Computed values

Calculations on Ba2Sc2(B2O5)(BO3)2 (C2/c) with r²SCAN yield a volume of 12.3 Å3/atom. In experiments on Ba2Sc2(B2O5)(BO3)2 (C2/c), the volume is 12.30 Å³/atom (diffraction).